Crystal & Symmetry & Case & Functional & Remark & Highest zone-center phonon [cm⁻¹] & measured \\
\hline
Sb₂SeTe₂ & - & 2D sheet, +2% biaxial strain in its plane & DFT-PBE & without LO-TO splitting & 169 & - \\
Ag₃YBr₆ & Fm-3m, No. 225 & - & MACE-MPA-0 (machine-learned potential) & without LO-TO splitting & 200 & - \\
CsCl-type LiHg & - & - & DFT (LDA) & without LO-TO splitting & 290 & - \\
orthorhombic LaScO₃ & Pnma, No. 62 & +4.5% uniaxial strain along [100], other dimensions held & DFT-r2SCAN & without LO-TO splitting & 623 & - \\
Sn2Ge3SiN8 & Cm & +1.5% biaxial strain in the (001) plane, other dimensions held & DFT-PBEsol & without LO-TO splitting & 826 & - \\
ScCd₂AsO₆ & P4/mmm, No. 123 & - & PET-OMat-S (machine-learned potential) & without LO-TO splitting & 808 & - \\
defect chalcopyrite CdGa₂Se₄ & - & - & DFT-r2SCAN & without LO-TO splitting & 252 & highest zone-centre phonon 257 cm⁻¹ (single crystal, room-temperature Raman) \\
YAu₂Tl & Fm-3m, No. 225 & at 0.5 GPa & PET-OMat-S (machine-learned potential) & without LO-TO splitting & 96 & - \\
PbSrNb₂O₆ & I-42m, No. 121 & - & MACE-MPA-0 (machine-learned potential) & without LO-TO splitting & 596 & - \\
1T-HfSe₂ & P-3m1, No. 164 & -1.5% biaxial strain in the (0001) plane & DFT (LDA) & without LO-TO splitting & 226 & - \\
AgP2 & P21/c & +1.5% shear strain between [001] and [010] & DFT-PBE & without LO-TO splitting & 454 & - \\
SrPbPI & - & sheet & PET-OMat-S (machine-learned potential) & without LO-TO splitting & 249 & - \\
NbSe₂ & - & 2D sheet & DFT-PBEsol & without LO-TO splitting & 295 & - \\
Hg₂ZnTe₃ & Imm2, No. 44 & +0.75% biaxial strain in the (010) plane & PET-OMAD-S+D3(BJ) (machine-learned potential) & without LO-TO splitting & 188 & - \\
Cd₂HgSeTe₂ & P3m1, No. 156 & - & DFT-PBE & without LO-TO splitting & 156 & - \\
WMoS₄ & - & 2D sheet & Stillinger-Weber (force field) & without LO-TO splitting & 498 & - \\